Computed values

WTeO6 (P2_1); DFT (PBEsol); electron effective mass 0.61 electron masses
Ba2TiSnO6 (P4mm); r²SCAN0; calculated band gap 5.60 eV
TiSi (Cmmm); DFT (PBE) (remark: doubtful); mean Fermi velocity 4.344 10⁵ m/s
PbSnSTe (100) surface (Pmmn), slab thickness = 8.7 Å; DFT-LDA; ionization energy 4.48 eV
Mg3CdO4 (C2/m), (010) surface, 7.7 Å film; DFT (PBEsol); ionization energy 4.35 eV
MgZn2S2Se (100) surface (I-4m2), slab thickness = 8.0 Å; PET-OMat-S (machine-learned potential); surface energy 0.41 J/m²
LaScO3 (R-3c); r²SCAN0; calculated band gap 7.00 eV; vs observed: LaScO3 (Pnma): band gap 6.0 eV (onset of optical conductivity)
TiTaO4 (I4_1md); r2SCAN meta-GGA; density 7.152 g/cm³; mean distance to the nearest neighbour 1.970 Å; lattice constant a 6.664 Å; lattice constant c 6.123 Å; mean distance from Ti to its 6 nearest neighbours 2.049 Å